First-principles data

2H-SiC (P63mc), started as wurtzite / r²SCAN+D3(BJ) / average volume per atom: 10.2 Å³ per atom [expt.: volume 10.34 Å³/atom (diffraction)]
monoclinic BaSb6Zr (C2/m, monoclinic), +2.4% biaxial strain in the (001) plane / DFT-PBE / average volume per atom: 33.0 Å³ per atom
orthorhombic MoNbO5 (Amm2, orthorhombic), at 4 GPa / DFT-PBE / average volume per atom: 13.5 Å³ per atom
rhombohedral CPbSiTe (R3m, rhombohedral) / rVV10 / average volume per atom: 27.4 Å³ per atom
cubic CdGa2S4 (Fd-3m, cubic) / SCAN / average volume per atom: 20.1 Å³ per atom [expt.: CdGa2S4 (I-4): volume 22.37 Å³/atom (diffraction)]
orthorhombic GeMgSb2 (Pna21, orthorhombic), -0.5% biaxial strain in the (001) plane / DFT-PBEsol / average volume per atom: 31.0 Å³ per atom
trigonal ordered W0.5Mo0.5N (P3m1, trigonal), +1.2% biaxial strain in the (0001) plane / PET-MAD-S 1.6 (machine-learned potential) / average volume per atom: 12.0 Å³ per atom
rhombohedral Ag3Br4Cu (R-3m, rhombohedral) / PET-OMAD-S (machine-learned potential) / average volume per atom: 21.6 Å³ per atom
cubic CoFe2O4 (Fd-3m, cubic) / DFT-PBEsol / average volume per atom: 9.3 Å³ per atom
orthorhombic MnNi2Zn (Pmmm, orthorhombic) / PET-OMat-S (machine-learned potential) / average volume per atom: 12.1 Å³ per atom
monoclinic FeNi (C2/c, monoclinic) / MEAM (force field) / average volume per atom: 11.5 Å³ per atom [expt.: FeNi (P4/mmm): volume 11.49 Å³/atom (diffraction)]
Au4NiIn2Sn (Pmm2) / PET-OMat-S (machine-learned potential) / average volume per atom: 20.3 Å³ per atom